Crystal  Symmetry  Case  Functional  Remark  Result  lab value
Hf<sub>4</sub>S<sub>5</sub>Se<sub>3</sub>  Cm  Cm-ordered, unlike-pair fraction 50%  PBE+D3(BJ)  -  cell volume per atom 22.7 Å3/atom  -
O<sub>5</sub>TaV  Cmcm  under 4 GPa  PET-OMAD-S (machine-learned potential)  -  cell volume per atom 14.9 Å3/atom  O5TaV (Pnma) at ambient pressure: volume = 16.19 Å³/atom (diffraction)
AlAuSe<sub>2</sub>  P-3m1  -  DFT-PBEsol  -  cell volume per atom 19.6 Å3/atom  -
Cd<sub>3</sub>MgTe<sub>6</sub>Zn<sub>2</sub>  P3m1  -  SevenNet-l3i5+D3(BJ) (machine-learned potential)  -  c<sub>44</sub> 10.52 GPa; Poisson's ratio ν<sub>H</sub> in the Hill approximation 0.365; polycrystalline longitudinal sound velocity 3.262 km/s; transverse elastic wave velocity in the polycrystal 1.503 km/s; Debye temperature derived from elastic moduli 158.2 K  -
GaInSeTe  P2/m  -  DFT (r2SCAN)  -  cell volume per atom 25.8 Å3/atom  -
Mo<sub>5</sub>Si<sub>3</sub> (pentamolybdenum trisilicide)  P6<sub>3</sub>/mcm  uniaxial [0001] strain of -1%  DFT (r2SCAN)  -  lattice constant a 7.290 angstrom; cell parameter along the c axis 4.993 angstrom; ρ 8.151 g/cm3; average nearest-neighbor distance ⟨d<sub>NN</sub>⟩ 2.506 angstrom; distance from molybdenum to the closest atom in its first coordination shell 2.496 angstrom; longest Mo–X distance (X = first-shell neighbor) 3.088 angstrom  unstrained Mo5Si3 (Mn5Si3 type, P63/mcm): a = 7.28 Å (carbon-stabilised); unstrained Mo5Si3 (hexagonal, P63/mcm): density = 8.17 g/cm³ (stabilized by carbon)
SiTi  Fm-3m  -1.5% biaxial strain in the (001) plane  DFT-PBEsol  without LO-TO splitting  highest Γ-point phonon frequency 433 cm-1  -
Sc2Ge2S5  P-3m1  -  DFT-PBE  -  electron effective mass m* 0.38 mₑ  -
zinc-blende cuprous chloride  -  initialized in the R3m phase  GFN1-xTB (tight binding)  -  cell volume per atom 20.9 Å3/atom  volume = 19.90 Å³/atom (diffraction)
CdCu<sub>2</sub>O<sub>4</sub>Sn  I4mm  -  r2SCAN+D3(BJ)  -  enthalpy of formation -0.87 eV atom⁻¹  -
Ni2HfO4  P21  -  DFT (r2SCAN)  -  net spin moment 0.00 μ_B/atom  -
Al<sub>2</sub>As<sub>6</sub>Ga<sub>3</sub>In  P3m1  -  PBE+D3  -  calculated lowest direct band-gap energy E<sub>dir</sub> 0.248 eV  -
C<sub>2</sub>CrMoS<sub>2</sub>  P2/m  -  DFT-PBE  -  electronic density of states near the Fermi level (within about 0.2 eV) 0.547 states/eV per atom  -
Cr4Co3AgO12  Im-3  -  PBE+U  -  cell volume per atom 10.1 Å3/atom  -
Mn2SSe  P-6m2  +2% uniaxial strain along [1-100], other dimensions held  DFT-PBEsol  -  largest on-site spin moment 3.715 μ_B; strain energy per atom 1.238 meV per atom; uniaxial stress (+ tensile, − compressive) 1.519 GPa  -
1T'-tantalum ditelluride  -  -  DFT (r2SCAN)  -  electronic density of states near the Fermi level (within about 0.2 eV) 0.364 states/eV per atom  -
S<sub>4</sub>SnV  P-3m1  -  PBE+D3(BJ)  -  enthalpy of formation -0.54 eV atom⁻¹  -
TiN (titanium mononitride)  -  -  DFT-PBEsol  -  compression modulus 301 GPa  bulk modulus = 318 GPa (rock-salt)
MnPS<sub>3</sub> (manganese phosphorus trisulfide)  C2/m  -  LDA+U  -  net spin moment 0.00 μ_B/atom  -
Ag<sub>2</sub>BiLi  Fm-3m  -  DFT-PBEsol  -  enthalpy of formation -0.13 eV atom⁻¹  -
Ru4PtNi3  P4/mmm  on the lattice of Fe4PtNi3  DFT-PBEsol  -  average nearest-neighbor distance ⟨d<sub>NN</sub>⟩ 2.487 angstrom; mean bond length between the Ru site and its 12 nearest neighbours 2.531 angstrom  -
SrCaNi5Zn5  Cmm2  -1.5% uniaxial strain along [100]  DFT-PBE  -  lattice constant a 5.240 angstrom; lattice constant b 9.107 angstrom; cell parameter along the c axis 7.999 angstrom; ρ 6.509 g/cm3; average nearest-neighbor distance ⟨d<sub>NN</sub>⟩ 2.581 angstrom; distance from zinc to the closest atom in its first coordination shell 2.483 angstrom  -
KLiNbO<sub>6</sub>Ta  R3  -  revTPSS  doubtful: it includes the strain energy of another functional's geometry  enthalpy of formation -2.46 eV atom⁻¹  -
FeInSeTe  P3m1  -  DFT (r2SCAN)  -  net spin moment 0.70 μ_B/atom  -